weberite-type Ho<sub>3</sub>TaO<sub>7</sub> / HSE / formation enthalpy -3.57 eV atom⁻¹
Ba3Pt (Cmmm) / r²SCAN / formation enthalpy -0.53 eV atom⁻¹
monoclinic Sr<sub>3</sub>Ni<sub>2</sub>Ga<sub>3</sub> (#12) / r²SCAN / formation enthalpy -0.39 eV atom⁻¹
tetragonal CaLa<sub>4</sub>N<sub>4</sub> (#87) / r²SCAN / formation enthalpy -1.33 eV atom⁻¹
merwinite (Ca<sub>3</sub>MgSi<sub>2</sub>O<sub>8</sub>) / r²SCAN / formation enthalpy -3.25 eV atom⁻¹; vs measured: formation enthalpy = -4567.7 kJ/mol (merwinite, 298 K)
orthorhombic Ba<sub>2</sub>CdSe<sub>3</sub> (#62) / r²SCAN / formation enthalpy -1.86 eV atom⁻¹
hexagonal PaAl<sub>3</sub> (#194) / r²SCAN / formation enthalpy -0.28 eV atom⁻¹
monoclinic Mg<sub>15</sub>SnTe<sub>8</sub>S<sub>8</sub> (#5) / HSEsol / formation enthalpy -1.19 eV atom⁻¹
Rb2MgSiTe4 (I-42m) / r2SCAN+rVV10 / formation enthalpy -0.88 eV atom⁻¹
triclinic Ti<sub>7</sub>MoO<sub>8</sub>(SO<sub>4</sub>)<sub>8</sub> (#1) / r²SCAN / formation enthalpy -2.15 eV atom⁻¹
rhombohedral TiWC<sub>2</sub> (#166) / r²SCAN / formation enthalpy -0.50 eV atom⁻¹
U2Co3Si (P63/mmc) / r²SCAN / formation enthalpy -0.39 eV atom⁻¹
Sc5Ga2Sb (Cmcm) / r2SCAN+rVV10 / formation enthalpy -0.77 eV atom⁻¹
monoclinic La<sub>28</sub>FePd<sub>11</sub> (#8) / r²SCAN / formation enthalpy -0.47 eV atom⁻¹
cubic Ca<sub>6</sub>SiO<sub>8</sub> (#225) / HSE / formation enthalpy -2.92 eV atom⁻¹
intermetallic PrIr2Zn4 (P42/mnm) / r²SCAN / formation enthalpy -0.44 eV atom⁻¹
orthorhombic HfZnAl (#74) / r²SCAN / formation enthalpy -0.44 eV atom⁻¹
orthorhombic PtSnTe (#29) / r²SCAN / formation enthalpy -0.57 eV atom⁻¹
monoclinic TlLa(CO<sub>3</sub>)<sub>2</sub> (#15) / r2SCAN+rVV10 / formation enthalpy -2.11 eV atom⁻¹
monoclinic Rb<sub>2</sub>TiTe<sub>2</sub>Se (#15) / r2SCAN+rVV10 / formation enthalpy -1.20 eV atom⁻¹
rhombohedral Pr<sub>3</sub>Th<sub>5</sub>As<sub>8</sub> (#166) / r²SCAN / formation enthalpy -1.69 eV atom⁻¹
triclinic MgBe<sub>15</sub>Si<sub>16</sub>As<sub>16</sub>P<sub>16</sub> (#1) / r2SCANh / formation enthalpy -0.38 eV atom⁻¹
MnFe4B2P (I4/mcm) / r²SCAN / formation enthalpy -0.32 eV atom⁻¹
enargite-type Cu<sub>3</sub>SbS<sub>4</sub> / r²SCAN / formation enthalpy -0.30 eV atom⁻¹; vs measured: Cu3SbS4 (I-42m): formation enthalpy = -248 kJ/mol (powder, 298 K, EMF)
NaCl-type CdS / r²SCAN / formation enthalpy -0.73 eV atom⁻¹; vs measured: CdS (ZnS type): formation enthalpy = -162 kJ/mol
SrCa15Cu16O32 (I4/mmm) / r2SCAN+U / formation enthalpy -2.04 eV atom⁻¹
orthorhombic LaCu<sub>3</sub> (#63) / r²SCAN / formation enthalpy -0.14 eV atom⁻¹
cubic Zr<sub>4</sub>Rh<sub>2</sub>N (#227), no spin / r²SCAN / formation enthalpy -1.11 eV atom⁻¹
orthorhombic Cd<sub>3</sub>Zn<sub>2</sub>TeS<sub>4</sub> (#44) / r2SCAN+rVV10 / formation enthalpy -0.75 eV atom⁻¹
tetragonal LaZn<sub>3</sub>Si (#107) / GGA-PBEsol / formation enthalpy -0.48 eV atom⁻¹
Sc17HfB36 (R-3m) / r²SCAN / formation enthalpy -0.91 eV atom⁻¹
tetragonal Ba<sub>3</sub>P<sub>2</sub> (#122) / HSE / formation enthalpy -1.15 eV atom⁻¹; vs measured: Ba3P2 (phase not stated): formation enthalpy = -118 kcal/mol (298 K)